First-principles data

Calculations on CoSi (space group Pnma) (+1.2% (001) biaxial strain) with MACE-MPA-0 (machine-learned potential) yield an atomic volume of 11.7 Å³ per atom.

With SevenNet-l3i5 (machine-learned potential), we obtain for InLiS2 (space group I41/amd) a Voigt–Reuss–Hill shear modulus of 29.62 GPa, a polycrystalline Young's modulus (Hill) of 73.60 GPa, a c11 of 98.59 GPa, a c12 of 31.66 GPa, a c13 of 28.75 GPa and a c33 of 63.54 GPa.

With PET-OMAD-S (machine-learned potential), we obtain for CaLi2Na2P2 (space group R-3m) an atomic volume of 19.2 Å³ per atom.

Calculations on ordered TiMoSe2.5Te1.5 (space group P3m1) (+3% (0001) biaxial strain) with r²SCAN+rVV10 (remark: without LO-TO splitting) yield a maximum zone-center phonon frequency (no LO-TO splitting) of 318 cm^-1.

Calculations on Co2NiSiGe (space group P-6m2) (under 12 GPa pressure) with revTPSS yield an atomic volume of 11.3 Å³ per atom.

With BEEF-vdW, we obtain for CdCu2SiS2Te2 (space group C2) (uniaxial strain ε = +1% along [001]) a calculated smallest direct gap of 0.530 eV.

With SCAN+rVV10, we obtain for Rb2TeO4 (space group I4/mmm) an atomic volume of 15.9 Å³ per atom.

Calculations on Zr8Pd (space group I4/mmm) with DFT (PBEsol) yield a c33 of 125.1 GPa, a c44 of 32.78 GPa, a Voigt-Reuss-Hill Poisson ratio ν_VRH of 0.393, a polycrystalline longitudinal elastic wave velocity vl of 4.325 km s⁻¹, a S-wave velocity of the polycrystalline material of 1.816 km s⁻¹ and a Debye temperature (elastic) of 221.9 K.

Calculations on Cu5Co (space group P4/mmm) with PET-OMat-S (machine-learned potential) yield a minimum optical phonon frequency ω_min at the Γ point (imaginary modes negative) of 86.41 cm^-1.

Calculations on Pb2Ir4Cu3 (space group P-3m1) with r²SCAN+SOC yield an E_f of 0.41 eV per atom.

With DFT (PBEsol), we obtain for NbOsSb (space group F-43m) a Voigt–Reuss–Hill shear modulus of 75.39 GPa, a polycrystalline Young's modulus (Hill) of 200.7 GPa, a c11 of 296.0 GPa, a c12 of 148.8 GPa and a c44 of 76.59 GPa.

In the lab, unstrained Sr3V2O8 (R-3m) shows an optical gap of 3.75 eV (powder, diffuse reflectance edge). With HSE06 hybrid DFT, we obtain for Sr3V2O8 (space group R-3m) (-2.4% biaxial strain in the (0001) plane) a calculated VBM–CBM gap of 5.30 eV.

Calculations on Ni2ZnCa2 (space group Immm) (biaxially strained by +1.6% in the (100) plane, cell otherwise fixed) with r2SCAN meta-GGA yield a density of states within about 0.2 eV of the Fermi energy of 0.504 states/eV per atom, an E_strain of 3.883 meV atom⁻¹ and a half-trace of the in-plane stress tensor (compression negative) of 1.983 GPa.

With HSEsol+SOC, we obtain for TaTi3C2 (space group R-3m) an atomic volume of 13.0 Å³ per atom.

Calculations on AgRhO2 (space group P63/mmc) with r2SCAN meta-GGA (remark: without LO-TO splitting) yield a maximum zone-center phonon frequency (no LO-TO splitting) of 622 cm^-1.

With PET-OMat-S+D3(BJ) (machine-learned potential), we obtain for ZrSHCl (space group R3m) (uniaxial strain ε = -2.4% along [1-100]) (remark: without LO-TO splitting) a maximum zone-center phonon frequency (no LO-TO splitting) of 1432 cm^-1.

With r2SCAN meta-GGA, we obtain for In2Al2AsN3 (space group P3m1) a density of states within about 0.2 eV of the Fermi energy of 0.138 states/eV per atom.

With DFT (PBEsol), we obtain for InBiS (space group P21/m) an atomic volume of 28.6 Å³ per atom.

Calculations on PdPtHf2 (space group Amm2) with HSE06 hybrid DFT yield a calculated VBM–CBM gap of 0.00 eV.

Calculations on Cu3Au-type InNi3 (uniaxial strain ε = +2.4% along [001]) with HSE06 hybrid DFT yield a net magnetization of 0.35 Bohr magnetons per atom.

Calculations on ordered Hf0.25Ti0.25Zr0.5S1.5Se0.5 (space group Cm) with rVV10 (remark: doubtful: the cell and its end members may not have kept one structure) yield an excess enthalpy over a mechanical mixture of Pm HfZrS3Se and Pm TiZrS3Se of 3.944 meV atom⁻¹.

Calculations on 2H-WTe2 (space group P63/mmc) (+0.8% biaxial strain in the (0001) plane) with rVV10 yield an atomic volume of 26.9 Å³ per atom.

With PBEsol+SOC, we obtain for MoSSe (space group P21/m) (in the SnSSe lattice) a largest on-site spin moment of 0.302 μ_B and a highest atom-resolved orbital moment mL in absolute value of 0.021 μ_B.

Calculations on WTa2B6 (space group R-3m) with PET-OMat-S (machine-learned potential) yield an incompressibility of 292 GPa.

In experiments on unstrained PbO (P4/nmm), the volume is 19.68 Å³/atom (77 K, diffraction). With rev-vdW-DF2, we obtain for alpha-PbO (uniaxial strain ε = -3% along [001]) an atomic volume of 20.0 Å³ per atom.

With DFT-LDA, we obtain for Ga2AgKS4 (space group I-42m) an atomic volume of 22.6 Å³ per atom.

With DFT (PBEsol), we obtain for Zn3BeTe4 (space group P3m1) a calculated VBM–CBM gap of 1.56 eV.

Calculations on SrHg2Mg2 (space group I4/mmm) with r²SCAN+rVV10 yield a calculated VBM–CBM gap of 0.00 eV.

Calculations on Mn6InGaC2 (space group Fm-3m) with PET-OMat-S (machine-learned potential) yield an atomic volume of 11.5 Å³ per atom.

With r2SCAN meta-GGA, we obtain for InBi2Se4Cl (space group C2/m) (remark: doubtful: it relaxed to a cell whose proportions differ from the given one's by over 8%) an atomic volume of 27.9 Å³ per atom.

With r2SCAN meta-GGA, we obtain for cubic ZrCaF6 a minimum optical phonon frequency ω_min at the Γ point (imaginary modes negative) of 18.75 cm^-1, an average high-frequency dielectric constant of 1.898, a n∞ (orientational average) of 1.378 and a ne − no of 0.000.

With DD-RSH-CAM, we obtain for MgZn4SeTe4 (space group Imm2) a calculated smallest direct gap of 2.646 eV.